Calculated properties

When Ba<sub>3</sub>Cr<sub>2</sub>S<sub>6</sub> (R-3m, no. 166) is calculated with DFT (r2SCAN), the net spin moment is 0.00 μ_B/atom. We ran r²SCANh on FeV<sub>2</sub>SbO<sub>8</sub> (Cmmm, no. 65) and found that its E<sub>g</sub> (r2SCANh) is 1.81 eV and its E<sub>g</sub>,dir − E<sub>g</sub> (r2SCANh) is 0.11 eV. When LiCuF<sub>2</sub> (R-3m, no. 166) is calculated with DFT (r2SCAN), the net spin moment is 0.00 μ_B/atom. When nitrate of soda (NaNO<sub>3</sub>) (Cmcm, no. 63) is calculated with DFT (r2SCAN), the atomic volume is 15.1 Å3/atom. Experiment gives NaNO3 (R-3c) a volume of 12.48 Å³/atom (293 K, diffraction). We ran r²SCAN+rVV10 on CsWTc<sub>2</sub>As<sub>3</sub> (P2<sub>1</sub>/m, no. 11) and found that its formation energy per atom is -0.36 eV per atom. When LaTiB2O6 (R-3) is calculated with the learned potential PET-MAD, at its own relaxed structure and not DFT's, the MLIP-relaxed volume is 11.36 Å3/atom, the formation energy from a machine learning potential at its own optimized geometries is -3.058 eV per atom and the energy relative to competing phases from a machine-learning potential at its own optimized geometries is 82 meV/atom. When LiIrPtGa<sub>4</sub> (P4/mmm, no. 123) is calculated with DFT (r2SCAN), the atomic volume is 15.3 Å3/atom. When FeWCl<sub>6</sub> (R3, no. 146) is calculated with r²SCAN+U+rVV10, the largest site-resolved magnetic moment is 3.98 μB, the μ<sub>0M</sub> is 0.00 T and the energy by which FM order is favored over the best competing order is -191.8 meV per magnetic atom. We ran DFT (PBE) on delta-molybdenum monocarbide and found that its net spin moment is 0.00 μ_B/atom. We ran DFT (r2SCAN) on Ni<sub>2</sub>PtZnAl<sub>2</sub> (P-3m1, no. 164) and found that its crystal density is 9.46 g cm⁻³, its formation energy with respect to competing phases is 32 meV/atom, its cohesive energy E<sub>c</sub> is 4.59 eV per atom and its D(E<sub>F</sub>) is 0.45 per eV per atom. When Ba<sub>2</sub>V<sub>3</sub>O<sub>9</sub> (P2<sub>1</sub>, no. 4) is calculated with r²SCAN+U, the largest site-resolved magnetic moment is 0.72 μB, the μ<sub>0M</sub> is 0.00 T and the energy by which FM order is favored over the best competing order is -2 meV per magnetic atom. We ran DFT (r2SCAN) on MoBe<sub>2</sub> (Fd-3m, no. 227) and found that its formation energy per atom is -0.33 eV per atom. When Mg<sub>2</sub>SnSiP<sub>4</sub> (I-4, no. 82) is calculated with r²SCANh, the calculated bandgap energy is 2.42 eV. We ran DFT (r2SCAN) on C49 TiSi2 (Cmcm) and found that its G is 116 GPa and its Young's modulus is 270 GPa. Experimentally, TiSi2 (C49, Cmcm) has a Young's modulus of 142 GPa (film, wafer curvature). Experimentally, TiSi2 (Fddd) has a shear modulus of 116.9 GPa (single crystal, Hill average of Nakamura's measured elastic constants). We ran DFT (r2SCAN) on MgAc<sub>2</sub>ZrO<sub>6</sub> (C2/m, no. 12) and found that its −ΔE<sub>rxn</sub> with H2O(s) is 0.49 eV per molecule. When AuBiSb (C2, no. 5) is calculated with DFT (r2SCAN), the crystal density is 10.01 g cm⁻³, the formation energy with respect to competing phases is 28 meV/atom, the cohesive energy E<sub>c</sub> is 2.75 eV per atom and the D(E<sub>F</sub>) is 0.32 per eV per atom. When Hf<sub>2</sub>RuIr (Fm-3m, no. 225) is calculated with DFT (r2SCAN), the bulk modulus B is 205 GPa. When LiBSe<sub>2</sub> (I-42d, no. 122) is calculated with DFT (r2SCAN), the crystal density is 4.10 g cm⁻³, the formation energy with respect to competing phases is 0 meV/atom and the cohesive energy E<sub>c</sub> is 3.87 eV per atom. We ran DFT (r2SCAN) on U<sub>2</sub>Pt<sub>2</sub>Sn (P4/mbm, no. 127) and found that its calculated bandgap energy is 0.00 eV. In the lab, U2Pt2Sn (P42/mnm) shows a band gap of 0 eV (a metal, no gap). When zinc-blende aluminum monophosphide (F-43m, no. 216) is calculated with hybrid DFT (HSE06), the calculated minimum direct band gap is 4.16 eV, the crystal density is 2.34 g cm⁻³ and the formation energy with respect to competing phases is -567 meV/atom. In the lab, AlP (F-43m) shows a smallest direct gap of 3.62 eV (experimental value from Madelung's handbook) and a density of 2.4 g/cm³ (cubic, 300 K). We ran a test of r²SCAN+U's magnetic order (no splitting calculated) on spinel ZnFe2O4 (Fd-3m) and found that its HSE06 mean altermagnetic band splitting is 0.000 eV. When Ag<sub>2</sub>Cu<sub>7</sub>O<sub>8</sub> (Pmmm, no. 47) is calculated with DFT (r2SCAN), the formation energy per atom is -0.61 eV per atom. When LuIr<sub>3</sub>Ge<sub>2</sub> (P6/mmm, no. 191) is calculated with DFT (PBE), the formation energy per atom is -0.53 eV per atom. When PtGa2Te4 (P-3m1) is calculated with DFT (r2SCAN), the crystal density is 6.49 g cm⁻³ and the formation energy with respect to competing phases is 15 meV/atom. When LaY3O6 (R3) is calculated with DFT (r2SCAN), the atomic volume is 15.2 Å3/atom. We ran DFT (r2SCAN) on sodium orthogermanate (Na<sub>4</sub>GeO<sub>4</sub>) (P-1, no. 2) and found that its calculated bandgap energy is 3.58 eV. We ran DFT (r2SCAN) on KCr<sub>2</sub>SbO<sub>6</sub> (Cmcm, no. 63) and found that its net spin moment is 0.00 μ_B/atom. We ran RPBE against the same mixture on VCr<sub>2</sub>C<sub>2</sub> (Cmcm, no. 63) (compare: mixture) and found that its RPBE reaction energy for formation from the competing phases is 80 meV/atom. We ran DFT (r2SCAN) on Ti<sub>3</sub>Os<sub>2</sub>Ir (P-3m1, no. 164) and found that its bulk modulus B is 258 GPa. When iron dichloride (FeCl<sub>2</sub>) (P6<sub>3</sub>/mmc, no. 194) is calculated with r²SCAN+rVV10, the crystal density is 3.54 g cm⁻³ and the cohesive energy E<sub>c</sub> is 3.56 eV per atom. Measurements on FeCl2 (R-3m) find a cohesive energy of 3.47 eV per atom (heats of formation). Measurements on FeCl2 (hexagonal, R-3m) find a density of 3.16 g/cm³ (298 K). When CdI2-type vanadous chloride (P-3m1, no. 164) is calculated with hybrid DFT (HSE06), the formation energy per atom is -1.89 eV per atom. In experiments on it, the formation enthalpy is -452 kJ/mol (298 K). We ran DFT (r2SCAN) on TlRhF6 (R-3) and found that its atomic volume is 13.5 Å3/atom.